Computed values

DFT (r2SCAN) run on In2CuNb in P4/mmm, In_Nb^0 defect, supercell of 32 atoms finished: density of states within about 0.4 eV of the Fermi energy = 0.363 states/eV per atom
PBEsol+SOC run on C in Fd-3m, Be substituting for C, 1 in 54 finished: calculated largest energy gap near the Fermi level = 3.194 eV, calculated HOMO-LUMO gap = 0.000 eV [experiment: undoped C (diamond, Fd-3m): band gap = 5.47 eV]
N12-SX run on ordered In0.25Ga0.75As0.375Sb0.625 in Fmm2, Ga_In^0 defect, supercell of 32 atoms finished: calculated largest energy gap near the Fermi level = 0.496 eV, calculated HOMO-LUMO gap = 0.496 eV
r2SCAN+SOC run on Zn8Au3La3 in P-1 finished: density of states within about 0.4 eV of the Fermi energy = 0.480 states/eV per atom
hybrid DFT (HSE06) run on WMo3Se6Te2 in Cm, Bi substituting for Se (site 1 of 3), 1 in 12 finished: calculated largest energy gap near the Fermi level = 1.039 eV, calculated HOMO-LUMO gap = 0.000 eV
r2SCAN+rVV10 run on InGaZnO4 in R3m, Nb substituting for Ga, 1 in 4 (remark: doubtful: the moment doesn't fit the electron count, so bands are partly filled on this k-mesh) finished: M_tot per cell = 1.284 μB, largest atomic spin magnetic moment = 0.654 μB
AM05 run on Ca2NI in P63/mmc, Sr_Ca defect, substituted fraction x = 1/16 finished: calculated largest energy gap near the Fermi level = 2.343 eV, calculated HOMO-LUMO gap = 2.343 eV
DFT (PBEsol) run on SnRh2Y in I4/mmm finished: formation energy per atom = -0.80 eV atom⁻¹